Task: estimate the LDA result for calcite-type GaBO3.
Answer: atomic volume 8.4 Å³/atom
Experiment gives it a volume of 8.53 Å³/atom (100 K, diffraction).